Compound & Symmetry & Case & Method & Remark & Result & expt. \\
\hline
Sc$_2$SiTe & R$\bar{3}$m & - & Boltzmann equation in r2SCAN & without scattering by electrons; metallic, and in good metals electrons carry most of the heat; the lattice part leaves out scattering by electrons, so may be too high & electronic part of the thermal conductivity (WF law, r2SCAN, 300 K) 34.00 W m-1 K-1; ratio of κ$_L$ in the most conductive direction to that in the least conductive at 300 K (Boltzmann transport, r²SCAN) 1.03; r2SCAN phonon thermal conductivity κ$_{ph}$ in the direction of poorest heat conduction at 300 K 8.70 W m-1 K-1; lattice thermal conductivity (κ$_{xx}$ + κ$_{yy}$ + κ$_{zz}$)/3 at 300 K (r2SCAN, BTE) 8.94 W m-1 K-1 & - \\
pentasodium aluminate & Pbca & - & r2SCAN0 & - & magnetic moment 0.00 μB per atom & - \\
InSc$_3$Se$_6$ & R3 & - & r2SCAN meta-GGA & - & phonon thermal conductivity κ$_{ph}$ in the direction where it is highest, from the Boltzmann equation with r2SCAN at 300 K 2.21 W m-1 K-1 & - \\
tetragonal barium molybdate(VI) & - & - & r2SCAN+U & - & ε$_∞$ 3.38; lowest optic-mode frequency ω$_{opt}$,min 77 1/cm; highest Γ-point phonon frequency including LO–TO splitting 913 1/cm; wavenumber span over which the real part of the dielectric function ε$_1$ is negative, within 770 to 1250 cm⁻¹ 86.4 1/cm & - \\
FeSi-type ruthenium monosilicide & - & - & G₀W₀@r2SCAN, before the exciton & - & calculated E$_g$ (G0W0, no excitonic correction) 0.44 eV & - \\
VTa$_2$Se$_6$ & P$\bar{3}$1m & - & r2SCAN+rVV10 & - & heat of formation -0.94 eV/atom & - \\
ZnMgSeS & P3m1 & - & Boltzmann equation in the hybrid HSE06 & - & κ$_C$/(κ$_P$ + κ$_C$) at 300 K (phonon BTE, HSE06) 0.00 %; HSE06 Boltzmann-transport lattice thermal conductivity anisotropy (highest/lowest direction) at 300 K 1.39; lowest principal lattice thermal conductivity κ$_{lat}$ at T = 300 K with the HSE06 hybrid functional 13.2 W m-1 K-1; avg. phonon linewidth/frequency (300 K, BTE, HSE06) 1.00 %; HSE06-BTE ⟨κ$_l$⟩ at 300 K 16.60 W m-1 K-1 & - \\
Ho$_{4}$NiGa$_{12}$ intermetallic & Im-3m & - & r2SCAN meta-GGA & - & average volume per atom 17.9 Å³ per atom & - \\
Cu2FeSnTe4 & I-42m & temperature: 300 & HSE06 hybrid DFT & - & four-phonon scattering rate normalized to the total rate for heat-carrying phonons at 300 K (BTE at the HSE06 level) 17.2 %; phonon mean-free-path at a normalised accumulated thermal conductivity of 0.5 at 300 K (Peierls–Boltzmann equation, HSE06) 143.3 nm & - \\
ZrOS & P213 & - & at 0 K, r2SCAN+rVV10 & - & largest clamped electro-optic coefficient 3.36 pm/V; highest clamped EO figure of merit n³r 62.7 pm/V; n³r^S/ε in the optimum orientation (ε ∥ applied field) 3.73 pm/V & - \\
Ca$_2$PCl & R$\bar{3}$m & - & r2SCAN+rVV10 & - & average volume per atom 25.0 Å³ per atom & - \\
Ir$_5$FeMg$_2$B$_2$ & P4/mbm & - & r2SCAN meta-GGA & - & shear modulus 122 GPa; elastic modulus 313 GPa & - \\
Sc$_3$BiTe$_2$ & Immm & - & r2SCAN meta-GGA & - & magnetic moment 0.00 μB per atom & - \\
cadmium cobaltite spinel & - & (1 0 0) face, spin-restricted & r2SCAN+U & may be polar & γ$_{surf}$ 1.99 J/m^2 & - \\
Gd3CuO6 & P-1 & - & r2SCAN+U with independent particles and r2SCAN+U's gap, at long wavelengths & - & Δn(ω→0) in the IPA 0.600; n(0) (IPA) 2.49 & - \\
terbium platinum aluminum silicide (Tb$_{2}$PtAl$_{6}$Si$_{4}$) & R-3m & - & r2SCAN meta-GGA & - & average volume per atom 19.5 Å³ per atom & volume 19.55 Å³/atom (293 K, diffraction) \\
V$_5$Ge$_3$ & I4/mcm & - & r2SCAN meta-GGA & - & magnetic moment 0.00 μB per atom & - \\
Sn$_4$Ga$_2$Mn$_6$Hf & P6/mmm & - & r2SCAN+DMFT at 600 K with a fixed double counting & - & visible light transmittance of a 10 nm metal film (DMFT) 19 %; paramagnetic gap from the DMFT optics calculation 0.0 eV; ratio of DMFT to DFT optical spectral weight up to 0.5 eV 62 %; DMFT absorption coefficient at 5000 nm 19.9 per μm; reflectance at a wavelength of 5000 nm from dynamical mean-field theory 78 %; solar absorptance α$_s$ of a planar surface (DMFT) 42.8 % & - \\
AgNa$_3$ & Pmmn & - & r2SCAN, from the Fermi surface & - & ⟨ω$_p$⟩ 4.89 eV & - \\
Ir$_5$Co$_3$ & C2/c & - & r2SCAN meta-GGA & - & attenuation length at a wavelength of 30.4 nm from time-dependent DFT 13.3 nm; attenuation length at a wavelength of 58.4 nm from time-dependent DFT 4.2 nm; R(30.4 nm) from TDDFT 2.38 %; R(58.4 nm) from TDDFT 24.7 % & - \\
Y2AuGa3 & P3m1 & - & r2SCAN meta-GGA & - & heat of formation -0.82 eV/atom & - \\
Mg$_5$SeS$_4$ & R$\bar{3}$m & - & G0W0 with spin-orbit coupling & - & calculated bandgap 3.74 eV & - \\
CaMn2As2 & P-3m1 & (10-11) surface & r2SCAN meta-GGA & - & γ$_{surf}$ 0.62 J/m^2 & - \\
Na2NbF7 & C2/c & - & HSE06, on the structure from r2SCAN & - & HSE06 electronic dielectric constant 2.09 & - \\
SnAlAgSe$_4$ & I$\bar{4}$ & (1 0 1) face & r2SCAN+rVV10 & - & γ$_{surf}$ 0.56 J/m^2 & - \\
BeCu$_2$GeTe$_4$ & I$\bar{4}$ & - & r2SCAN meta-GGA & - & K$_0$ 57 GPa & - \\
SrSc2Te4 & Pnma & (001) surface & r2SCAN meta-GGA & - & γ$_{surf}$ 0.54 J/m^2 & - \\
Ga$_5$P$_3$Te$_3$ & Pmm2 & - & r2SCAN meta-GGA & - & magnetic moment 0.00 μB per atom & - \\
Hf4AlC2 & Cmcm & (023) surface & r2SCAN meta-GGA & - & vacuum work function 3.66 eV & - \\
TiVB3 & Cmcm & - & r2SCAN meta-GGA & - & magnetic moment 0.00 μB per atom & - \\
La$_5$Ge$_5$Si$_2$ & C2/m & - & r2SCAN, for the best-conducting or the mean polarisation & above a zero of ε1 at 0.91 eV that is too damped to count & lowest plasmon energy ħω_p (highest-conductivity or averaged polarization) 13.73 eV & - \\
SnLi$_2$SiS$_4$ & I$\bar{4}$2m & - & r2SCANh & - & calculated minimum direct band gap 2.70 eV; calculated electronic band gap E$_g$ with SOC included 2.46 eV; density 3.03 g cm⁻³; energy relative to the most stable decomposition products 34 meV/atom & - \\